1. Y3CuO6 [P-1]: HSE06 BTE-calculated a-axis lattice thermal conductivity κ_L at T = 300 K at the HSE06 level 6.19 W/(m·K), bb component of the lattice thermal conductivity tensor at 300 K (BTE with HSE06 force constants) 7.18 W/(m·K), κ_L along c at 300 K (HSE06, phonon BTE) 5.10 W/(m·K), thermal-conductivity-weighted median phonon mean free path at 300 K from HSE06 BTE calculations 29.4 nm, HSE06-BTE average κ_lat at 300 K with no isotope scattering 6.18 W/(m·K), 4ph share of the total scattering rate of heat-carrying phonons at 300 K (HSE06 phonon BTE) 11.6 %
2. NbSbO5 [Cmcm]: HSE06 BTE-calculated a-axis lattice thermal conductivity κ_L at T = 300 K at the HSE06 level 17.51 W/(m·K), bb component of the lattice thermal conductivity tensor at 300 K (BTE with HSE06 force constants) 10.72 W/(m·K), κ_L along c at 300 K (HSE06, phonon BTE) 33.05 W/(m·K), thermal-conductivity-weighted median phonon mean free path at 300 K from HSE06 BTE calculations 41.9 nm, HSE06-BTE average κ_lat at 300 K with no isotope scattering 20.48 W/(m·K), 4ph share of the total scattering rate of heat-carrying phonons at 300 K (HSE06 phonon BTE) 8.0 %
3. Hf7TiO16 [P1]: HSE06 BTE-calculated a-axis lattice thermal conductivity κ_L at T = 300 K at the HSE06 level 3.73 W/(m·K), bb component of the lattice thermal conductivity tensor at 300 K (BTE with HSE06 force constants) 3.69 W/(m·K), κ_L along c at 300 K (HSE06, phonon BTE) 3.32 W/(m·K), thermal-conductivity-weighted median phonon mean free path at 300 K from HSE06 BTE calculations 24.3 nm, HSE06-BTE average κ_lat at 300 K with no isotope scattering 3.52 W/(m·K), 4ph share of the total scattering rate of heat-carrying phonons at 300 K (HSE06 phonon BTE) 6.7 %
4. Cu3ScO6 [Cmmm]: HSE06 (remark: without scattering by spins, k-mesh untested) BTE-calculated a-axis lattice thermal conductivity κ_L at T = 300 K at the HSE06 level 10.93 W/(m·K), bb component of the lattice thermal conductivity tensor at 300 K (BTE with HSE06 force constants) 9.89 W/(m·K), κ_L along c at 300 K (HSE06, phonon BTE) 11.26 W/(m·K), HSE06-BTE average κ_lat at 300 K with no isotope scattering 10.73 W/(m·K), κ_ph at 300 K along the most thermally conductive direction, from the BTE at the HSE06 level 11.26 W/(m·K)
5. brownmillerite Sr2In2O5 [Ima2]: HSE06 BTE-calculated a-axis lattice thermal conductivity κ_L at T = 300 K at the HSE06 level 2.16 W/(m·K), bb component of the lattice thermal conductivity tensor at 300 K (BTE with HSE06 force constants) 2.31 W/(m·K), κ_L along c at 300 K (HSE06, phonon BTE) 2.44 W/(m·K), thermal-conductivity-weighted median phonon mean free path at 300 K from HSE06 BTE calculations 23.4 nm, HSE06-BTE average κ_lat at 300 K with no isotope scattering 2.30 W/(m·K), 4ph share of the total scattering rate of heat-carrying phonons at 300 K (HSE06 phonon BTE) 9.0 %
6. Sr2Bi2O5 [P21/m]: HSE06 BTE-calculated a-axis lattice thermal conductivity κ_L at T = 300 K at the HSE06 level 1.47 W/(m·K), bb component of the lattice thermal conductivity tensor at 300 K (BTE with HSE06 force constants) 2.98 W/(m·K), κ_L along c at 300 K (HSE06, phonon BTE) 3.00 W/(m·K), thermal-conductivity-weighted median phonon mean free path at 300 K from HSE06 BTE calculations 33.2 nm, HSE06-BTE average κ_lat at 300 K with no isotope scattering 2.45 W/(m·K), 4ph share of the total scattering rate of heat-carrying phonons at 300 K (HSE06 phonon BTE) 7.8 %
7. AcZnAsO [R-3m]: HSE06 BTE-calculated a-axis lattice thermal conductivity κ_L at T = 300 K at the HSE06 level 7.72 W/(m·K), bb component of the lattice thermal conductivity tensor at 300 K (BTE with HSE06 force constants) 7.72 W/(m·K), κ_L along c at 300 K (HSE06, phonon BTE) 3.51 W/(m·K), thermal-conductivity-weighted median phonon mean free path at 300 K from HSE06 BTE calculations 49.9 nm, HSE06-BTE average κ_lat at 300 K with no isotope scattering 6.36 W/(m·K), 4ph share of the total scattering rate of heat-carrying phonons at 300 K (HSE06 phonon BTE) 5.0 %
8. Zn2TaN3 [Cmc21]: HSE06 BTE-calculated a-axis lattice thermal conductivity κ_L at T = 300 K at the HSE06 level 20.47 W/(m·K), bb component of the lattice thermal conductivity tensor at 300 K (BTE with HSE06 force constants) 21.11 W/(m·K), κ_L along c at 300 K (HSE06, phonon BTE) 24.01 W/(m·K), thermal-conductivity-weighted median phonon mean free path at 300 K from HSE06 BTE calculations 116.7 nm, HSE06-BTE average κ_lat at 300 K with no isotope scattering 22.76 W/(m·K), 4ph share of the total scattering rate of heat-carrying phonons at 300 K (HSE06 phonon BTE) 6.5 %
9. BaMgPt2O6 [C2221]: HSE06 BTE-calculated a-axis lattice thermal conductivity κ_L at T = 300 K at the HSE06 level 16.81 W/(m·K), bb component of the lattice thermal conductivity tensor at 300 K (BTE with HSE06 force constants) 18.37 W/(m·K), κ_L along c at 300 K (HSE06, phonon BTE) 3.87 W/(m·K), thermal-conductivity-weighted median phonon mean free path at 300 K from HSE06 BTE calculations 37.9 nm, HSE06-BTE average κ_lat at 300 K with no isotope scattering 13.23 W/(m·K), 4ph share of the total scattering rate of heat-carrying phonons at 300 K (HSE06 phonon BTE) 6.2 %
10. LiYF4 (lithium yttrium tetrafluoride) [I41/a]: HSE06 BTE-calculated a-axis lattice thermal conductivity κ_L at T = 300 K at the HSE06 level 4.81 W/(m·K), bb component of the lattice thermal conductivity tensor at 300 K (BTE with HSE06 force constants) 4.81 W/(m·K), κ_L along c at 300 K (HSE06, phonon BTE) 6.21 W/(m·K), thermal-conductivity-weighted median phonon mean free path at 300 K from HSE06 BTE calculations 27.0 nm, HSE06-BTE average κ_lat at 300 K with no isotope scattering 5.29 W/(m·K), 4ph share of the total scattering rate of heat-carrying phonons at 300 K (HSE06 phonon BTE) 7.0 % [observed: thermal conductivity 5.8 W/(m K) (in the basal plane, 300 K, quoted from Popov and Fedorov), thermal conductivity 7.2 W/(m K) (along c, 300 K)]
11. RbMn4O8 [C2/m]: HSE06 (remark: without scattering by spins) BTE-calculated a-axis lattice thermal conductivity κ_L at T = 300 K at the HSE06 level 11.42 W/(m·K), bb component of the lattice thermal conductivity tensor at 300 K (BTE with HSE06 force constants) 13.59 W/(m·K), κ_L along c at 300 K (HSE06, phonon BTE) 3.00 W/(m·K), HSE06-BTE average κ_lat at 300 K with no isotope scattering 8.77 W/(m·K), κ_ph at 300 K along the most thermally conductive direction, from the BTE at the HSE06 level 13.59 W/(m·K)
12. TiGe7O16 [P2/m]: HSE06 BTE-calculated a-axis lattice thermal conductivity κ_L at T = 300 K at the HSE06 level 20.19 W/(m·K), bb component of the lattice thermal conductivity tensor at 300 K (BTE with HSE06 force constants) 40.81 W/(m·K), κ_L along c at 300 K (HSE06, phonon BTE) 23.38 W/(m·K), thermal-conductivity-weighted median phonon mean free path at 300 K from HSE06 BTE calculations 53.2 nm, HSE06-BTE average κ_lat at 300 K with no isotope scattering 29.13 W/(m·K), 4ph share of the total scattering rate of heat-carrying phonons at 300 K (HSE06 phonon BTE) 4.1 %
13. ordered HgGa2Ge0.5Si0.5P4 [P-42m]: HSE06 BTE-calculated a-axis lattice thermal conductivity κ_L at T = 300 K at the HSE06 level 14.77 W/(m·K), bb component of the lattice thermal conductivity tensor at 300 K (BTE with HSE06 force constants) 14.77 W/(m·K), κ_L along c at 300 K (HSE06, phonon BTE) 11.41 W/(m·K), thermal-conductivity-weighted median phonon mean free path at 300 K from HSE06 BTE calculations 379.8 nm, HSE06-BTE average κ_lat at 300 K with no isotope scattering 14.05 W/(m·K), 4ph share of the total scattering rate of heat-carrying phonons at 300 K (HSE06 phonon BTE) 11.2 %
14. BaAu2SnTe4 [P-421c]: HSE06 BTE-calculated a-axis lattice thermal conductivity κ_L at T = 300 K at the HSE06 level 0.33 W/(m·K), bb component of the lattice thermal conductivity tensor at 300 K (BTE with HSE06 force constants) 0.33 W/(m·K), κ_L along c at 300 K (HSE06, phonon BTE) 0.17 W/(m·K), thermal-conductivity-weighted median phonon mean free path at 300 K from HSE06 BTE calculations 4.6 nm, HSE06-BTE average κ_lat at 300 K with no isotope scattering 0.28 W/(m·K), 4ph share of the total scattering rate of heat-carrying phonons at 300 K (HSE06 phonon BTE) 25.6 %
15. Bi2Ti2O7 (bismuth pyrotitanate) [P212121]: HSE06 BTE-calculated a-axis lattice thermal conductivity κ_L at T = 300 K at the HSE06 level 1.45 W/(m·K), bb component of the lattice thermal conductivity tensor at 300 K (BTE with HSE06 force constants) 1.29 W/(m·K), κ_L along c at 300 K (HSE06, phonon BTE) 1.46 W/(m·K), thermal-conductivity-weighted median phonon mean free path at 300 K from HSE06 BTE calculations 1.9 nm, HSE06-BTE average κ_lat at 300 K with no isotope scattering 1.41 W/(m·K), 4ph share of the total scattering rate of heat-carrying phonons at 300 K (HSE06 phonon BTE) 15.7 %
16. ordered Mg0.5Cd0.5SiAs2 [I-4]: HSE06 BTE-calculated a-axis lattice thermal conductivity κ_L at T = 300 K at the HSE06 level 10.95 W/(m·K), bb component of the lattice thermal conductivity tensor at 300 K (BTE with HSE06 force constants) 10.95 W/(m·K), κ_L along c at 300 K (HSE06, phonon BTE) 9.70 W/(m·K), thermal-conductivity-weighted median phonon mean free path at 300 K from HSE06 BTE calculations 277.2 nm, HSE06-BTE average κ_lat at 300 K with no isotope scattering 10.73 W/(m·K), 4ph share of the total scattering rate of heat-carrying phonons at 300 K (HSE06 phonon BTE) 10.6 %
17. MgNiO2 [I41/amd]: HSE06 (remark: without scattering by spins) BTE-calculated a-axis lattice thermal conductivity κ_L at T = 300 K at the HSE06 level 35.62 W/(m·K), bb component of the lattice thermal conductivity tensor at 300 K (BTE with HSE06 force constants) 35.62 W/(m·K), κ_L along c at 300 K (HSE06, phonon BTE) 34.53 W/(m·K), HSE06-BTE average κ_lat at 300 K with no isotope scattering 36.17 W/(m·K), κ_ph at 300 K along the most thermally conductive direction, from the BTE at the HSE06 level 35.62 W/(m·K)
18. ordered Sn0.5Ge0.25Si0.25 [I-42d]: HSE06 BTE-calculated a-axis lattice thermal conductivity κ_L at T = 300 K at the HSE06 level 62.94 W/(m·K), bb component of the lattice thermal conductivity tensor at 300 K (BTE with HSE06 force constants) 62.94 W/(m·K), κ_L along c at 300 K (HSE06, phonon BTE) 59.80 W/(m·K), thermal-conductivity-weighted median phonon mean free path at 300 K from HSE06 BTE calculations 2159.4 nm, HSE06-BTE average κ_lat at 300 K with no isotope scattering 70.47 W/(m·K), HSE06 four-phonon scattering fraction for heat-carrying modes at 300 K 20 %
19. HfSnO4 [P21212]: HSE06 BTE-calculated a-axis lattice thermal conductivity κ_L at T = 300 K at the HSE06 level 16.02 W/(m·K), bb component of the lattice thermal conductivity tensor at 300 K (BTE with HSE06 force constants) 15.39 W/(m·K), κ_L along c at 300 K (HSE06, phonon BTE) 9.89 W/(m·K), thermal-conductivity-weighted median phonon mean free path at 300 K from HSE06 BTE calculations 68.5 nm, HSE06-BTE average κ_lat at 300 K with no isotope scattering 13.95 W/(m·K), 4ph share of the total scattering rate of heat-carrying phonons at 300 K (HSE06 phonon BTE) 2.8 %
20. ThMgAsN [P3m1]: HSE06 BTE-calculated a-axis lattice thermal conductivity κ_L at T = 300 K at the HSE06 level 11.57 W/(m·K), bb component of the lattice thermal conductivity tensor at 300 K (BTE with HSE06 force constants) 11.57 W/(m·K), κ_L along c at 300 K (HSE06, phonon BTE) 7.89 W/(m·K), thermal-conductivity-weighted median phonon mean free path at 300 K from HSE06 BTE calculations 47.4 nm, HSE06-BTE average κ_lat at 300 K with no isotope scattering 10.38 W/(m·K), 4ph share of the total scattering rate of heat-carrying phonons at 300 K (HSE06 phonon BTE) 4.8 %
21. cotunnite hafnium(IV) oxide [Pnma]: HSE06 BTE-calculated a-axis lattice thermal conductivity κ_L at T = 300 K at the HSE06 level 7.36 W/(m·K), bb component of the lattice thermal conductivity tensor at 300 K (BTE with HSE06 force constants) 8.20 W/(m·K), κ_L along c at 300 K (HSE06, phonon BTE) 5.73 W/(m·K), thermal-conductivity-weighted median phonon mean free path at 300 K from HSE06 BTE calculations 9.8 nm, HSE06-BTE average κ_lat at 300 K with no isotope scattering 7.12 W/(m·K), 4ph share of the total scattering rate of heat-carrying phonons at 300 K (HSE06 phonon BTE) 9.4 % [observed: HfO2 (monoclinic, P21/c): thermal conductivity 1.67 W/(m K) (311 K); HfO2 (phase not stated): thermal conductivity 1.67 W/(m K) (311 K)]
22. Cu3InO6 [Cmmm]: HSE06 (remark: without scattering by spins, k-mesh untested) BTE-calculated a-axis lattice thermal conductivity κ_L at T = 300 K at the HSE06 level 13.08 W/(m·K), bb component of the lattice thermal conductivity tensor at 300 K (BTE with HSE06 force constants) 11.49 W/(m·K), κ_L along c at 300 K (HSE06, phonon BTE) 14.15 W/(m·K), HSE06-BTE average κ_lat at 300 K with no isotope scattering 12.99 W/(m·K), κ_ph at 300 K along the most thermally conductive direction, from the BTE at the HSE06 level 14.15 W/(m·K)
23. MgSnVO3F3 [Pca21]: HSE06 (remark: without scattering by spins) BTE-calculated a-axis lattice thermal conductivity κ_L at T = 300 K at the HSE06 level 8.48 W/(m·K), bb component of the lattice thermal conductivity tensor at 300 K (BTE with HSE06 force constants) 4.81 W/(m·K), κ_L along c at 300 K (HSE06, phonon BTE) 9.87 W/(m·K), HSE06-BTE average κ_lat at 300 K with no isotope scattering 7.89 W/(m·K), κ_ph at 300 K along the most thermally conductive direction, from the BTE at the HSE06 level 9.87 W/(m·K)
24. FeCrO3 [R32]: HSE06 (remark: without scattering by spins) BTE-calculated a-axis lattice thermal conductivity κ_L at T = 300 K at the HSE06 level 17.45 W/(m·K), bb component of the lattice thermal conductivity tensor at 300 K (BTE with HSE06 force constants) 17.45 W/(m·K), κ_L along c at 300 K (HSE06, phonon BTE) 18.19 W/(m·K), HSE06-BTE average κ_lat at 300 K with no isotope scattering 17.77 W/(m·K), κ_ph at 300 K along the most thermally conductive direction, from the BTE at the HSE06 level 18.19 W/(m·K)